DFT results

Compound  Symmetry  System  Method  Remark  Computed band-gap energy [eV]  measured
NbO₁₀Ta₂V  Amm2, #38  at 5 gigapascals  MS2  -  2.16  -
stannite Cu2MnSnS4  I-42m  -1.5% biaxial strain in the (100) plane  WC  -  0.00  unstrained Cu2MnSnS4 (stannite, I-42m): band gap 1.59 eV (direct)
ordered Hf₀.₅Zr₀.₅Ge₀.₅Si₀.₅O₄  P-1, #2  -  DFT-LDA  -  1.44  -
ordered GeS₀.₂₅Te₀.₇₅  Pm, #6  -  HSE06 hybrid DFT  doubtful: the step to a band edge, which was taken from another method's bands, may not hold here  0.65  -
GeSc₂Te₄  -  2D form  WC  -  0.87  -
Cl₂LaS₂Sc  R3m, #160  at 6 gigapascals  LAK  -  2.85  -
ordered Hg₀.₅Zn₀.₅Se  R3m, #160  -  PBE0  -  1.28  -
Y2ScAlO6  P4/mmm  on the lattice of La2ScAlO6  GGA-PBEsol  -  2.30  -
tin dioxide (SnO₂)  P3₁21, #152  +1% (10-10) biaxial strain, out-of-plane dimension fixed  PBE0  doubtful: the k-points may have missed a band edge, or a crossing of bands  4.18  SnO2 (phase not stated): band gap 3.5 eV (approximate value, undoped n-type)
Ca₂IP  R-3m, #166  +1.2% uniaxial deformation along [11-20]  GLLB-SC  -  3.39  -
orthorhombic-I HfO2  Pbca  -  HSE06@PBE  -  5.85  HfO2 (phase not stated): band gap 5.65 eV (indirect)
ordered In₂S₁.₅Se₁.₅  P2/m, #10  +3% (001) biaxial strain, out-of-plane dimension fixed  PBE+D3(BJ)  doubtful: the gap is so narrow that the bands may be crossed or inverted  0.12  -
In2GaPAs2  Cm  -  HSE06+D4  -  0.99  -
Li₂Nb₂O₇Sr  I4/mmm, #139  +1% uniaxial deformation along [001]  DFT-LDA  -  1.42  -
ordered Ca₀.₅Sr₀.₅TiO₃  Amm2, #38  -3% (001) biaxial strain, out-of-plane dimension fixed  r2SCAN meta-GGA  -  2.51  -
ordered In₀.₈Al₀.₂P₀.₆As₀.₄  R3m, #160  -2.4% biaxial strain parallel to (0001)  r²SCAN+rVV10  -  0.68  -
Cl₃Cs₂I₃Si  R3m, #160  -  HSE06@PBE  -  1.93  -
CsInSeTe  Pmm2, #25  -  DFT-LDA  -  0.00  -
ordered GaP₀.₂₅Sb₀.₇₅  Amm2, #38  -  HSE06 hybrid DFT  doubtful: the step to a band edge, which was taken from another method's bands, may not hold here  0.00  -
C₃GeSi₃Sn  P3m1, #156  +2% biaxial strain parallel to (0001)  GFN1-xTB (tight binding)  -  0.00  -
CuAu-I ordered GaInAs2  P-4m2  -0.5% biaxial strain in the (001) plane  DFT-LDA  -  0.00  Ga0.5In0.5As (alloy): band gap 0.8 eV (polycrystal, 100 K, direct, n = 5e16 to 2.5e18 cm-3, photoconductivity)
Ba₂O₆SnZr  P4/mmm, #123  -  HSE06@PBE  -  4.03  BaZr0.5Sn0.5O3 (alloy, Pm-3m): band gap 4.2 eV (UV-vis diffuse reflectance at room temperature)
ordered Ta₀.₅Nb₀.₅P  Imm2, #44  +0.75% uniaxial deformation along [010]  GGA-PBE  -  0.00  -
GaNaS₂  P-6m2, #187  -  HSE06 hybrid DFT  -  0.00  -
CuAl2-type NiTa₂  -  -  DFT-LDA  -  0.00  band gap 0 eV (C16, a metal, no gap)
β-Si3N4  P63/m  started as P63/m  HSE06 hybrid DFT  -  5.70  Si3N4 (amorphous): band gap 4.8 eV (photoelectron spectroscopy)
ordered Ge₀.₅Si₀.₅C  P-4m2, #115  -  B3LYP  -  3.06  -
KLaO₆TiZr  I-4, #82  +3% biaxial strain parallel to (001)  HSE03  -  3.60  -
TiPdNi2Si4  Pm  -1% biaxial strain in the (001) plane  revPBE  -  0.00  -
AgCuIn2Se2S2  P-4  -  GGA-PBE  -  0.00  -
HfN₈Si₅  R-3m, #166  with the lattice vectors of GeSi₅N₈  HSE06@PBE  -  3.20  -
germanium dioxide (GeO₂)  P6₄22, #181  with the lattice vectors of TiO₂  r²SCANh  -  2.98  unstrained GeO2 (rutile, P42/mnm): band gap 4.68 eV